Calculated properties

GeI2Y2 (space group R-3m), isolated sheet, number of layers: 2; DFT-LDA (remark: doubtful: the gap is so narrow that the bands may be crossed or inverted); calculated minimum direct energy gap: 0.412 eV
PbSeSnTe (space group R3m); r²SCAN; calculated minimum direct energy gap: 0.251 eV
(111)-oriented Cs2GeI6 surface (space group Fm-3m), 19.6 Å thick; r²SCAN; work function Φ: 5.67 eV
Hf3ZrNb4N8 (space group P-6m2), O substituting for N (next to 3 Hf and 3 Nb), 1 in 16; WC (remark: doubtful: it includes the strain energy of another functional's geometry); substitution energy: -0.71 eV
delta′-NbN (space group P63/mmc), (11-20) surface, 5.9 Å film; GGA-PBEsol; mean NN distance: 2.065 angstrom; vertical distance between the film's topmost and bottommost nuclei: 4.346 angstrom; shortest interatomic distance d_min: 2.006 angstrom
M'-YTaO4 (space group P2/c), (010) surface, 16.6 Å film; GGA-PBEsol (remark: doubtful: it includes the strain energy of another functional's geometry); specific surface energy: 0.75 J/m2
(10-11)-oriented hcp copper surface, 9.8 Å thick; PET-OMat-S (machine-learned potential); specific surface energy: 1.52 J/m2; vs observed: Cu (fcc, Fm-3m): mean surface energy 1.7 J/m²
tetragonal potassium metaniobate; r²SCAN; length of lattice vector a: 3.975 angstrom; cell length c: 4.107 angstrom; vs observed: a = 3.997, c = 4.063 Å (tetragonal)
WMo3Te8 (space group Pm), Se substituting for Te (site 1 of 8), 1 in 16; rev-vdW-DF2; near-Fermi-level density of states (DOS, window half-width ≈ 0.4 eV): 0.345 states/eV per atom
ordered Cd0.25Hg0.75Te (space group P-43m); r²SCAN; calculated E_g: 0.00 eV
Ga2InN4Y (space group I-4), Pb on the Y site (PbY), sublattice concentration 1/4; AM05; calculated occupied-unoccupied gap: 0.000 eV
GaS (gallium monosulfide) (space group R3m); PBE0@PBE; calculated E_g: 2.86 eV; vs observed: GaS (3-layer polytype, R3m): band gap 2.53 eV (nanostructure, optical)